| compound | symmetry | system | theory | calculated bandgap [eV] | experimental value |
|---|---|---|---|---|---|
| Cs2CuRhI6 (cesium copper rhodium iodide) | Fm-3m | - | DFT-HSE06 | 0.42 | - |
| CN | Pnnm | - | DFT-HSE06 | 5.22 | - |
| GaVF4 | C2/m | - | DFT-HSE06 | 3.29 | - |
| UNSe | P4/nmm | - | DFT-r2SCAN | 0.00 | - |
| caesium tetrafluoroborate | I-42m | - | DFT-HSE06 | 9.56 | - |
| Ag2SrO2 (silver strontium oxide) | I4_1/amd | - | DFT-PBE | 1.48 | - |
| Cs3Lu2Br9 (cesium lutetium bromide) | P-3m1 | - | DFT-HSE06 | 5.09 | - |
| PbBiO2F | P3m1 | - | DFT-HSE06 | 3.15 | - |
| Ba2(OH)4·3H2O | Pm | - | DFT-HSE06 | 6.36 | - |
| ordered Ba0.5Sr0.5TcO3 | Fm-3m | - | DFT-HSE06 | 2.86 | - |
| CsLi4F5 | F-43m | - | DFT-HSE06 | 8.02 | - |
| La3AgSnS7 (lanthanum silver tin sulfide) | P6_3 | - | DFT-HSE06 | 2.96 | - |
| K2LiAuO2 (potassium lithium gold oxide) | P4/mmm | - | r²SCAN+rVV10 | 1.82 | - |
| LuOs2IrB2 (lutetium osmium iridium boride) | Cmmm | spin-restricted | DFT-r2SCAN | 0.00 | - |
| RbTaN2 | R-3m | - | DFT-HSE06 | 1.93 | RbTaN2 (Pbca): band gap = 2.5 eV (powder, diffuse reflectance) |
| chalcopyrite magnesium germanium phosphide | - | - | QSGW | 2.64 | MgGeP2 (sphalerite, F-43m): band gap = 2.0 eV |